{"compound": "CuCdAlTe₃", "space_group": "Cm", "method": "HSE06", "net magnetic moment [μB per atom]": 0.00}
{"compound": "Ba(SCN)Cl", "space_group": "P2₁/m", "method": "DD-r2SCANH with spin-orbit coupling", "excess of the least direct gap over the band gap by DD-r2SCANH [eV]": 0.12}
{"compound": "HfNiSi₂ (1 0 2) surface", "space_group": "P4/nmm", "system": "spin-restricted", "method": "r2SCAN", "work function [eV]": 4.47}
{"compound": "ScNi₃Ga₂", "space_group": "P-3m1", "method": "r2SCAN", "bulk modulus [GPa]": 135}
{"compound": "Ca3IrSn3", "space_group": "C2/m", "method": "r2SCAN", "density [g/cm³]": 5.94, "energy above competing phases [meV/atom]": -6, "cohesive energy [eV/atom]": 4.00, "states at Fermi level [per eV per atom]": 0.47}
{"compound": "RhAs", "space_group": "Pnma", "method": "r2SCAN", "calculated band gap [eV]": 0.00, "measured": "band gap 0 eV (B31, a metal, no gap)"}
{"compound": "Ti6In2N", "space_group": "P4/mmm", "method": "r2SCAN", "remark": "the magnetic order is undecided", "largest atomic moment [μB]": 1.07, "magnetisation [T]": 0.38, "size of the spin polarisation at Fermi level [%]": 2, "lead of parallel spins over the best other order [meV per magnetic atom]": 2}
{"compound": "BiPS₄", "space_group": "Ibca", "method": "r2SCAN+rVV10", "depth of the self-trapped hole's level [eV]": 1.02, "hole self-trapping energy [eV]": 0.22}
{"compound": "SrGa₂Br₆", "space_group": "P4₂/m", "method": "r2SCAN", "electron self-trapping energy [eV]": 1.11, "depth of the self-trapped electron's level [eV]": 2.47, "self-trapping energy of an electron on a metal or metalloid [eV]": 1.11}
{"compound": "ZnSnAsP", "space_group": "I2₁2₁2₁", "system": "interstitial carbon atom (Cᵢ)", "method": "r2SCAN, against HSE06's band edges", "defect's donor level, below the conduction-band bottom [eV]": 0.68, "defect's acceptor level, above the valence-band top [eV]": 0.83, "defect's deepest level, from the nearer band edge [eV]": 0.46}
{"compound": "Er2Ni3Si5", "space_group": "Ibam", "method": "r2SCAN", "density [g/cm³]": 7.41, "energy above competing phases [meV/atom]": -14, "states at Fermi level [per eV per atom]": 0.24}
{"compound": "Cd2ZnSe3", "space_group": "Cmc21", "method": "DD-r2SCANH with spin-orbit coupling", "calculated band gap [eV]": 1.98, "measured": "Cd2ZnSe3 (alloy, P63mc): band gap 1.99 eV (295 K, photoluminescence)"}
{"compound": "In₁₅MoSe₁₆S₈", "space_group": "Cm", "method": "HSE06", "calculated band gap [eV]": 1.48}
{"compound": "Ni6Pt5", "space_group": "P1", "system": "no spin", "method": "r2SCAN", "density [g/cm³]": 15.68, "cohesive energy [eV/atom]": 5.13, "states at Fermi level [per eV per atom]": 2.269}
{"compound": "NiTeO₃", "space_group": "Pnma", "system": "double counting: following, kelvin: 600", "method": "r2SCAN+DMFT at 600 K, paramagnetic", "paramagnet's gap by DMFT [eV]": 4.6, "paramagnet's largest lasting local moment along one axis by DMFT [μB]": 1.88, "largest instantaneous local moment along one axis by DMFT [μB]": 1.92}
{"compound": "K₃La(PO₄)₂ (1 0 -1) surface", "space_group": "P2₁/m", "method": "band alignment in G0W0 (on r2SCAN's bands)", "ionisation energy by G0W0 [eV]": 7.68, "electron affinity by G0W0 [eV]": -0.85}